SrPbO3 (Pm-3m) / DFT (PBEsol) (remark: without LO-TO splitting) / highest-frequency Γ mode without LO–TO splitting: 626 cm-1
IrPtNi2Si4 (Pm) / DFT (r2SCAN) (remark: doubtful: it includes the strain energy of another functional's geometry) / heat of formation: -0.61 eV/atom
Tl2BiAsSnS6 (P3) / DFT-LDA / heat of formation: -0.38 eV/atom
Sn4Cd2Se3Te3 (P2/m), at 4 gigapascals / DFT (r2SCAN) / unit-cell parameter a: 7.347 Å / unit-cell parameter b: 4.259 Å / c-axis length: 10.25 Å / crystallographic density D_x: 6.832 g/cc / mean NN distance: 2.924 Å / mean distance between the cadmium site and the 6 closest atoms: 2.936 Å
Sr3MgPtO6 (R-3c), under uniaxial strain of +1.6% in the [1-100] direction, other dimensions fixed / DFT-LDA / mean NN distance: 2.142 Å / d_min(Mg–first shell): 2.142 Å / maximum distance from Mg to its first-shell neighbors: 2.155 Å
NiMgN2Cl2 (Amm2) / rev-vdW-DF2 / calculated band gap E_g: 0.00 eV
Pt2GeSi (Pmn21), at 10 GPa / DFT (PBEsol) / unit-cell parameter a: 3.580 Å / unit-cell parameter b: 5.610 Å / c-axis length: 5.902 Å / crystallographic density D_x: 13.75 g/cc / mean NN distance: 2.443 Å / d_min(Si–first shell): 2.409 Å
β-cristobalite silicon dioxide (I-42d), under biaxial strain of +1.5% in the (001) plane / SevenNet-0+D3(BJ) (machine-learned potential) / volume per atom: 15.2 Å³/atom [measured: unstrained SiO2 (P3221): volume = 12.58 Å³/atom (298 K, diffraction)]
1T-palladium ditelluride, at 3 gigapascals / PET-MAD-S 1.6 (machine-learned potential) / volume per atom: 23.9 Å³/atom [measured: PdTe2 (P-3m1) at ambient pressure: volume = 23.90 Å³/atom (113 K, diffraction)]
BaAg4PSb (R3m) / PET-MAD-S 1.6 (machine-learned potential) / volume per atom: 23.1 Å³/atom
HfGeW2O10 (Pmm2) / SevenNet-l3i5 (machine-learned potential) / volume per atom: 13.1 Å³/atom
Pb2ZrNbO6 (P4mm) / DFT (PBEsol) / volume per atom: 14.2 Å³/atom
TiVSi4 (F222) / DFT (PBE) / maximum distance from Ti to its first-shell neighbors: 2.755 Å
NiTi2 (Fm-3m) / DFT (r2SCAN) / density of states within about 0.2 eV of the Fermi energy: 1.575 states/eV per atom / ⟨v_F⟩: 2.033 10⁵ m/s
GeTi2O6 (C2) / DFT (PBE) (remark: doubtful) / harmonic average of the effective mass of holes over crystal directions: 2.623 m0
Mn4SeTe3 (P4mm) / PBE+D3(BJ) (remark: not the ground state) / magnetic moment per atom: 0.76 μB/atom
Li2HfWO6 (C2) / CHGNet 0.3.0 (machine-learned potential) / lowest zone-centre optic mode frequency (negative when imaginary): 67.87 cm-1
AuGaSeTe (P-6m2) / PBE+D3(BJ) / heat of formation: -0.04 eV/atom
CsRbCu2Hf2N4 (I-42m) / HSEsol / calculated band gap E_g: 1.22 eV
wurtzite AlN (P63mc), -0.5% uniaxial strain along [0001] / DFT (r2SCAN) / calculated minimum direct band gap: 4.899 eV [measured: unstrained AlN (wurtzite, P63mc): band gap = 6.2 eV (300 K, direct)]
Co3Ni2Si10 (C2/m) / DFT (PBE) (remark: doubtful: it includes the strain energy of another functional's geometry) / heat of formation: -0.41 eV/atom
NiCoB2 (Pmn21) / r2SCAN+rVV10 / density of states within about 0.2 eV of the Fermi energy: 0.429 states/eV per atom
Pb2HfNbO6 (Fm-3m) / SCAN / heat of formation: -2.45 eV/atom
FeF3 (Pm-3m), -0.8% biaxial strain in the (001) plane / DFT (PBEsol) / crystallographic density D_x: 3.301 g/cc / mean NN distance: 1.920 Å / d_min(Fe–first shell): 1.915 Å / maximum distance from Fe to its first-shell neighbors: 1.935 Å / out-of-plane strain ε_⊥ for the (001) orientation: 0.220 % [measured: unstrained FeF3 (D0_12, R-3c): density = 3.52 g/cm³]